Computed values

## Li2TaO3 (No. 12), Immm-type ordering
LDA results
calculated band gap: 0.0 eV

## Mg4IrPtAl2 (No. 187), pressurized to 4 GPa
PBEsol results
volume: 17 Å³ per atom

## Al3GaBP5 (No. 8), -1% uniaxial strain parallel to [001]
HSE06 results
longest distance from B to its first shell of neighbours: 2.151 Å
mean transverse strain: 0.309 %

## Nb2Rh2AlSb (No. 122), lattice fixed to that of Nb2Rh2InSb
TPSSh results
calculated band gap: 0.7 eV

## Mg2PbHg4Se7 (No. 160)
TASK results
hole mass (harmonic mean over directions): 0.236 m_e

## ZnGa2GeO6 (No. 146), lattice fixed to that of ZnIn2GeO6
PBEsol results
mean distance to the nearest neighbour: 1.981 Å
mean distance from the Ga site to its 6 nearest neighbours: 2.094 Å

## Y3ScGa2Se6 (No. 8), (100) in-plane biaxial strain of +1.6%
LDA results
calculated band gap: 0.0 eV

## Mo2SSe3 (No. 8), pressurized to 0.5 GPa
r²SCAN+rVV10 results
volume: 21 Å³ per atom

## ScGeSbSe4 (No. 160), (0001) in-plane biaxial strain of -0.8%
r²SCAN+rVV10 results
energy relative to the unstrained cell: 0.995 meV/atom
mean in-plane stress, positive in tension: -0.796 GPa

## PdS2I6 (No. 2)
rev-vdW-DF2 results
calculated band gap: 0.6 eV

## C14H12O8S4 (P-1), +1.2% uniaxial strain along [100]
r²SCAN+D3(BJ) results
volume: 11 Å³ per atom
experiment: unstrained C14H12O8S4 (P-1): volume 11.43 Å³/atom (100 K, diffraction)

## V4CuTe8 (F-43m)
HSE06 results
formation energy: -0.6 eV per atom

## W2Mo2STe7 (No. 156)
r²SCAN+rVV10 results
lattice constant a: 3.493 Å
lattice constant c: 28.06 Å
density: 8.315 g/cm³
mean distance to the nearest neighbour: 2.676 Å

## C4H7BrINS2 (Cc), at 12 GPa
r²SCAN+D3(BJ) results
longest distance from H to its first shell of neighbours: 1.091 Å
change in volume: -27.48 %

## VAgCd2 (No. 123)
PBEsol results
formation energy: 0.2 eV per atom

## TaNb2WCo8 (No. 156)
MACE-MPA-0 (machine-learned potential) results
remark: without LO-TO splitting
highest zone-center phonon: 315 cm⁻¹

## CdMg3Se4 (I-42m)
PBEsol results
bulk modulus: 49 GPa

## Y5P4Sb (No. 166), (10-10) in-plane biaxial strain of -3%
PBEsol results
volume: 22 Å³ per atom

## Rb2InBiI6 (No. 225)
MGGAC results
median energy of the optical transitions: 2.547 eV

## SrBi2SnO6 (No. 146), (10-10) in-plane biaxial strain of -0.8%
r²SCAN results
volume: 16 Å³ per atom

## C28H14Cl2N4 (P-1), +2.25% biaxial strain in the (001) plane
PBEsol+D3 results
remark: doubtful: the gap is so narrow that the bands may be crossed or inverted
calculated band gap: 0.1 eV

## Fe6PtNi2 (No. 164)
PET-OMat-S (machine-learned potential) results
lowest optical phonon at the zone centre (negative if imaginary): -48.29 cm⁻¹

## Cs2MnCl4 (No. 139)
MACE-MPA-0 (machine-learned potential) results
remark: not the ground state
shear modulus (Hill average): 6.72 GPa
Young's modulus (Hill average): 17.89 GPa
elastic constant C11: 31.39 GPa
elastic constant C12: 9.82 GPa
elastic constant C13: 11.15 GPa
elastic constant C33: 32.35 GPa

## Ga2CuAgO4 (No. 187)
PBEsol results
remark: doubtful
static dielectric constant: 11